Calculated properties

formula  space group  system  method  remark  volume per atom [Å3/atom]  expt.
Pt4Zn3Al  I4/mmm  -  optB86b-vdW  -  14.4  -
Ni2Fe  P2/m  -  CHGNet 0.3.0 (machine-learned potential)  -  11.0  -
Ag2AuBi4  C2/m  -  GGA-PBEsol  -  25.4  -
Cu2SnTe3  Imm2  -  SevenNet-l3i5 (machine-learned potential)  -  29.4  -
RbSbSeTe  R3m  -  r²SCAN  -  34.2  -
AgGaSe2  P-4m2  -  vdW-DF-cx  -  25.1  AgGaSe2 (I-42d): volume 24.26 Å³/atom (diffraction)
ordered Sb2S0.5Se2.5  C2/m  -1.2% biaxial strain parallel to (001)  GGA-PBEsol  -  27.0  -
Hg2MgSeTe3Zn  Pmm2  -  r²SCAN  -  31.5  -
GaNi6Ta  P4/mmm  -  MACE-MPA-0 (machine-learned potential)  -  11.9  -
A15 SnV3  -  -3.6% uniaxial deformation along [111]  HSE  -  14.7  unstrained SnV3 (Pm-3n): volume 14.99 Å³/atom (diffraction)
MnP-type IrSi  Pnma  +1.5% biaxial strain in the (001) plane  PET-OMat-S (machine-learned potential)  -  14.8  unstrained IrSi (Pnma): volume 13.99 Å³/atom (diffraction)
AlGaS3  Pmm2  -  PET-OMAD-S (machine-learned potential)  -  21.3  -
chalcopyrite ZnGeAs2  I-42d  at 0.5 GPa  DFT-LDA  -  22.0  ZnGeAs2 (I-42d) at ambient pressure: volume 22.40 Å³/atom (diffraction)
C2H7N3O2  P-1  -  PET-OMat-S+D3(BJ) (machine-learned potential)  -  7.9  volume 7.98 Å³/atom (293 K, diffraction)
Cs3K2AuBi2  R-3m  -  GGA-PBEsol  -  41.6  -
Rb3KCa2Pb2  Pm  -  PET-MAD-S 1.6 (machine-learned potential)  -  52.3  -
L12 FePt3  Pm-3m  at 5 GPa  MACE-MPA-0 (machine-learned potential)  not the ground state  14.7  FePt3 (Pm-3m) at ambient pressure: volume 14.42 Å³/atom (diffraction)
C2N4O4S3  C2/c  -  MACE-MPA-0+D3(BJ) (machine-learned potential)  -  15.8  volume 15.61 Å³/atom (293 K, diffraction)
Sr3Au2Sn3Pb  P1  P1 order with 50% unlike pairs  r²SCAN  doubtful: this method may have relaxed the cell to another structure than the given one  29.6  -
C10H10Cl2CdN6O2  P-1  -  rVV10  -  10.7  -
BrI3InSc  P1  -  r²SCAN+rVV10  -  39.2  -
BaO6SrTaZr  P4/nmm  -  GGA-PBEsol  -  13.8  -
Al2C4Ti3W3  P3m1  -1.6% uniaxial deformation along [0001]  DFT-LDA  -  11.7  -
Cd5HgO6  C2/m  +0.8% biaxial strain parallel to (001)  SevenNet-0 (machine-learned potential)  -  14.0  -